Calculated properties

nickel dithiocyanate (C2/m) / r2SCAN+rVV10 / formation energy 0.10 eV/atom; vs expt.: formation enthalpy 22.8 kcal/mol (298 K)
TaNb2Te5 (C2/m) / r2SCAN+rVV10 / formation energy -0.49 eV/atom
MoCoF₇ (P-1) / r2SCAN+U+rVV10 / formation energy -2.52 eV/atom
VMg₄O₅ (C2/m) / r2SCAN+U / formation energy -2.86 eV/atom
copper(I) ferrite (I2₁3) / r2SCAN+U / formation energy -1.04 eV/atom; vs expt.: CuFeO2 (hexagonal): formation enthalpy -513 kJ/mol (298 K)
Lu2RuO6 (P-1) / DFT-r2SCAN / formation energy -2.57 eV/atom
MoNbAlO₇ (P2₁/c), spin-restricted / r2SCAN+rVV10 / formation energy -2.65 eV/atom
Co₂MgCaN₂ (P-4m2) / DFT-PBEsol / formation energy -0.53 eV/atom
AlCu₄Li₂AsCl (P4/nmm) / DFT-r2SCAN / formation energy -0.68 eV/atom
Ta2WO7 (P21/c) / r2SCAN+rVV10 / formation energy -2.83 eV/atom
WZn₃O₆ (C2) / DFT-r2SCAN / formation energy -1.87 eV/atom
Co₂Sr₃O₆ (R-3c) / r2SCAN+U / formation energy -2.29 eV/atom
PtNi₇Co₄H (P4/mmm) / DFT-r2SCAN / formation energy -0.02 eV/atom
NiAs-type MgO (P63/mmc) / r2SCAN+U / formation energy -2.89 eV/atom; vs expt.: MgO (periclase, Fm-3m): formation enthalpy -601.7 kJ/mol, or -3.1181 eV/atom (298 K, coarse crystals)
Ga5C4 (P63/mmc) / DFT-r2SCAN / formation energy 0.53 eV/atom
Sr3ZrO5 (P-4n2) / DFT-r2SCAN / formation energy -3.27 eV/atom
V2O5 (P321) / r2SCAN+rVV10 / formation energy -2.41 eV/atom; vs expt.: V2O5 (Pmmn): formation enthalpy -1551 kJ/mol, or -2.296 eV/atom (powder, 298 K, standard enthalpy quoted from the CRC Handbook)
ThCr2Si2-type Ni₂LaAs₂ / DFT-r2SCAN / formation energy -0.90 eV/atom
Ti₃Ge (P4₂/n), spin-restricted / DFT-r2SCAN / formation energy -0.48 eV/atom
FeMnF₆ (P-1) / r2SCAN+U / formation energy -2.68 eV/atom
W₂O₅I₂ (C2/c) / r2SCANh / formation energy -1.73 eV/atom
Ga3Al2N5 (Cmc21) / DFT-r2SCAN / formation energy -1.04 eV/atom
Pd₂CuF₆ (P2₁/c) / DFT-r2SCAN / formation energy -1.51 eV/atom
bismuth indate (Pnma) / DFT-r2SCAN / formation energy -1.53 eV/atom
PtGeS3 (Pnma) / vdW-DF-cx / formation energy -0.36 eV/atom
BaCu3NbO5 (C2/m) / DFT-r2SCAN / formation energy -1.88 eV/atom
NbLa₂Ba₂As₅ (P2₁/m) / DFT-r2SCAN / formation energy -1.34 eV/atom
LiSi₂O₃N (Pc) / DFT-r2SCAN / formation energy -2.39 eV/atom
ScHf₃C₃N₉ (P2₁) / r2SCAN+rVV10 / formation energy -1.13 eV/atom
Zn₂FeTi (F-43m) / DFT-r2SCAN / formation energy -0.08 eV/atom
Sc2Sn2O5 (P4bm) / r2SCAN+rVV10 / formation energy -2.74 eV/atom
WIn₂O₃ (P2₁/c) / DFT-HSE06 / formation energy -1.36 eV/atom